Simulation summary

Rb₂SiS₃ [C2/m]
functional: r2SCAN
volume per atom: 30.0 Å^3/atom
lab value: volume 29.48 Å³/atom (296 K, diffraction)

In₂₄SnSi₂₃O₇₂ [P312]
functional: r2SCAN
volume per atom: 13.5 Å^3/atom

MnCd₁₅Sn₁₆As₂₄P₈ [P1]
functional: r²SCAN+rVV10
volume per atom: 27.1 Å^3/atom

Cu₂CdSnTeSe₃ [Cm]
functional: HSE06+D3
volume per atom: 24.9 Å^3/atom

Y₂RuAg [P4/mmm]
functional: r2SCAN
volume per atom: 21.8 Å^3/atom

Bi₃NbO₇ [C222₁]
functional: r²SCAN+rVV10
volume per atom: 14.7 Å^3/atom

Ba₂NbF₈ [Cm]
functional: r2SCAN
volume per atom: 15.4 Å^3/atom

orthorhombic perovskite BaUO₃
functional: r²SCAN+rVV10
volume per atom: 17.1 Å^3/atom

spinel CdGa₂O₄ [Fd-3m]
functional: r2SCAN
volume per atom: 11.4 Å^3/atom

LiTl₂As [R3m]
functional: r2SCAN
volume per atom: 26.6 Å^3/atom

RbK₁₅Bi₈Cl₄₀ [P1]
functional: HSEsol
volume per atom: 27.1 Å^3/atom

benitoite-type KMgP₃O₉
functional: r2SCAN
volume per atom: 13.3 Å^3/atom
lab value: volume 13.19 Å³/atom (diffraction)

ordered In₀.₁₂₅Ga₀.₈₇₅N [F-43m]
functional: r2SCAN
volume per atom: 11.9 Å^3/atom

ZnHfF6 [Fm-3m]
functional: PBE0
volume per atom: 16.4 Å^3/atom

scheelite-type BaMoO₄ [I4₁/a]
functional: HSEsol
volume per atom: 16.2 Å^3/atom
lab value: volume 16.67 Å³/atom (298 K, diffraction)

Bi₃InTe₆ [R3m]
functional: r²SCAN+rVV10
volume per atom: 34.2 Å^3/atom

W17O47 [P2/m]
functional: r²SCAN+U+rVV10
volume per atom: 13.5 Å^3/atom
lab value: volume 13.41 Å³/atom (diffraction)

double perovskite Ba₂CaMoO₆, without spin polarization
functional: r2SCAN
volume per atom: 14.8 Å^3/atom
lab value: Ba2CaMoO6 (Fm-3m): volume 14.71 Å³/atom (diffraction)

AlN [F-43m]
functional: HSE06
volume per atom: 10.4 Å^3/atom
lab value: AlN (P63mc): volume 10.43 Å³/atom (diffraction)

TlDy₆S₄ [C2/m]
functional: r2SCAN
volume per atom: 23.9 Å^3/atom

SrIr₂Zn₉ [I4₁/amd]
functional: r2SCAN
volume per atom: 16.1 Å^3/atom

SrCu₄Al₂ [I4/mcm]
functional: r2SCAN
volume per atom: 16.3 Å^3/atom

Sr3GaGe3 [C2/m]
functional: r²SCAN+rVV10
volume per atom: 26.4 Å^3/atom

Ba₂Ni₂Ga [R-3m]
functional: optB86b-vdW
volume per atom: 28.6 Å^3/atom